Sc3Sb2Se in #71 by r²SCAN+SOC -> formation energy per atom -1.4 eV/atom
ordered Sc0.75Al0.25N in #12, under biaxial strain of +1.5% in the (001) plane, other dimensions fixed by GGA-PBEsol -> theoretical energy band gap 0.2 eV
ferroelectric NbLiO3, (0001)-plane biaxial strain: +1% by r²SCAN -> cell parameter a 5.189 Å, cell length c 13.81 Å, D_calc 4.575 g/cm^3, mean NN distance 1.921 Å, shortest O–X distance (X in the first shell) 1.881 Å, longest center-to-vertex distance in the O coordination polyhedron 2.249 Å [experiment: unstrained NbLiO3 (R3c): density = 4.64 g/cm³ (298 K); unstrained NbLiO3 (ferroelectric R3c): a = 5.146, c = 13.859 Å (single crystal, hexagonal setting, single-crystal XRD)]
HfTiPd intermetallic in #129 by r²SCAN -> average DOS within approximately ±0.2 eV of the Fermi level 0.638 states/eV per atom
chalcopyrite CuGaTe2 in I-42d by PET-OMAD-S (machine-learned potential) -> elastic constant C44 30.80 GPa, maximum zone-centre vibrational frequency of the computational cell 201.5 1/cm, VRH Poisson's ratio 0.315, isotropic aggregate V_P 3.724 km/s, speed of sound (shear waves, polycrystal) 1.935 km/s, Debye temperature from elastic wave velocities 215.1 K [experiment: longitudinal speed of sound = 3.817 km/s, transverse speed of sound = 2.12 km/s (by ultrasonic pulses), Debye temperature = 183 K (chalcopyrite)]
Au4H4SeS3 in Cm, -2.4% biaxial strain in the (100) plane, other dimensions held by ωB97X -> theoretical smallest valence-to-conduction band gap at the same k-point 6.179 eV
chalcopyrite MgSiP2 in #122 by r²SCAN -> formation energy per atom -0.5 eV/atom
MgZnO2 in P3m1 by M06-2X -> theoretical energy band gap 6.8 eV [experiment: Mg0.5Zn0.5O (alloy): band gap = 4.5 eV (film)]
Ta2PtGa3 in R-3m, on the lattice of Ta2PtCu3 by HSE -> theoretical energy band gap 0.0 eV
cesium sodium cadmium telluride CsNaCdTe2 in #119 by GGA-PBEsol -> volume 35 Å³ per atom
barium tantalum niobium oxide BaTaNbO6 in #8 by GGA-PBEsol -> ε_s 16
lithium rhodium sulfide LiRhS2 in #164 by LDA -> harmonic mean of the directional hole effective masses 1.093 m0, Voigt–Reuss–Hill shear modulus 44.38 GPa, Young's modulus (Voigt–Reuss–Hill average) 112.5 GPa, elastic constant C11 187.9 GPa, elastic constant C12 68.55 GPa
scandium sodium selenide ScNaSe2 in #160, constrained to the ScAgSe2 lattice by r²SCAN -> mean NN distance 2.647 Å, average Na-site bond length (4 nearest neighbors) 2.744 Å
Cu3Sn intermetallic in #221 by optB88-vdW -> volume 15 Å³ per atom [experiment: Cu3Sn (Cmcm): volume = 14.27 Å³/atom (293 K, diffraction)]
Zr2Pt2GaP in I-42d by PET-OMat-S (machine-learned potential) -> Voigt–Reuss–Hill shear modulus 50.69 GPa, Young's modulus (Voigt–Reuss–Hill average) 135.7 GPa, elastic constant C11 194.9 GPa, elastic constant C12 114.8 GPa, elastic constant C13 113.3 GPa, elastic constant C33 191.7 GPa
GeNb2SiSb2 in #115 by GGA-PBEsol -> average DOS within approximately ±0.2 eV of the Fermi level 0.202 states/eV per atom, Voigt–Reuss–Hill shear modulus 101.7 GPa, Young's modulus (Voigt–Reuss–Hill average) 246.3 GPa, elastic constant C11 251.4 GPa, elastic constant C12 90.65 GPa, elastic constant C13 80.18 GPa